We ran PBE0 on tetragonal Ba$_{3}$In$_{2}$O$_{6}$ (space group I4/mmm) (+1.5% uniaxial strain parallel to [100]) and found that its calculated smallest direct gap is 3.448 eV.
We ran TASK on rhombohedral C$_{4}$Br$_{6}$ (space group R$\bar{3}$m) (external pressure of 4.5 GPa) and found that its calculated smallest direct gap is 3.328 eV.
We ran HSE12s on triclinic C$_{10}$H$_{14}$N$_{4}$O$_{3}$ (space group P$\bar{1}$) and found that its calculated smallest direct gap is 3.611 eV.
When tetragonal MgTe (magnesium telluride) (space group P4$_{2}$/mnm) (-0.5% uniaxial strain parallel to [100]) is calculated with TASK, the calculated smallest direct gap is 4.793 eV. In the lab, unstrained MgTe (F-43m) shows a band gap of 3.6 eV.